Ni2S2Te (P-1)
functional: r²SCAN+rVV10
cell volume per atom: 18.1 A^3/atom

Ag2Ge2RuS5 (P21)
functional: r²SCAN+rVV10
remark: the magnetic order is undecided
largest atomic magnetic moment: 0.25 μB
magnetization: 0.01 T
abs((N_↑ − N_↓)/(N_↑ + N_↓)) at E_F: 68 %
energy advantage of parallel spin alignment over the best alternative arrangement: 0.0 meV per magnetic atom

In3S16Sc2Ti6 (R3m)
functional: r2SCAN meta-GGA
cell volume per atom: 21.1 A^3/atom

SrLa2WO7 (P21/c)
functional: HSE06 hybrid DFT
calculated E_gap: 4.64 eV

TaTe4 (P4/nbm)
functional: r²SCAN+rVV10
cell volume per atom: 29.3 A^3/atom
experimental value: TaTe4 (P4cc): volume 28.89 Å³/atom (diffraction)

Sc2SeTe2 (C2/m)
functional: r²SCAN+rVV10
ΔE_f: -1.56 eV per atom

BN5Zr3 (P-62m)
functional: r2SCAN meta-GGA
net magnetic moment μ: 0.00 μB per atom

In5S4Sc (P6_3/mmc)
functional: r²SCAN+rVV10
cell volume per atom: 24.2 A^3/atom

(105) MgN2Zr surface (I4_1/amd)
functional: r2SCAN meta-GGA
specific surface energy: 1.62 J m⁻²

Mg2MoO5 (P-1)
functional: r²SCAN+U
ΔE_f: -2.55 eV per atom

O5Pt2Se (P-1)
functional: r²SCAN+rVV10
ΔE_f: -0.57 eV per atom

Nb3V2Mn7 (P4/mmm)
functional: r2SCAN meta-GGA
bulk modulus B: 113 GPa